Computed values

| crystal | symmetry | system | method | remark | highest-frequency Γ mode without LO–TO splitting [cm⁻¹] | measured |
|---|---|---|---|---|---|---|
| TaWAs2 | Pmm2 | -3.6% biaxial strain in the (100) plane | PET-OMat-S (machine-learned potential) | without LO-TO splitting | 279 | - |
| trigonal K$_4$SbVO$_6$ | P3, no. 143 | - | DFT-PBE | without LO-TO splitting | 832 | - |
| zinc oxide (ZnO) | - | [11$\bar{2}$0] axis strained uniaxially by +0.75% | PBE+D3 | without LO-TO splitting | 524 | unstrained ZnO (P63mc): highest zone-centre phonon = 551.7 cm⁻¹ (single crystal, 10 K, inelastic neutron scattering) |
| monoclinic MgCd$_2$ZnS$_4$ | Pm, no. 6 | - | r2SCAN+D4 | without LO-TO splitting | 344 | - |
| orthorhombic InAlPSb | Pmm2, no. 25 | - | SevenNet-l3i5 (machine-learned potential) | without LO-TO splitting | 365 | - |
| rock-salt PbSe | Fm-3m | - | DFT (r2SCAN) | without LO-TO splitting | 32 | zone-centre TO phonon = 44 cm⁻¹ (300 K) |
| monoclinic IrCoNi$_2$Si$_8$ | Cm, no. 8 | - | SevenNet-0 (machine-learned potential) | without LO-TO splitting | 362 | - |
| monoclinic YGa$_2$AlN$_4$ | Pm, no. 6 | - | DFT-PBEsol | without LO-TO splitting | 772 | - |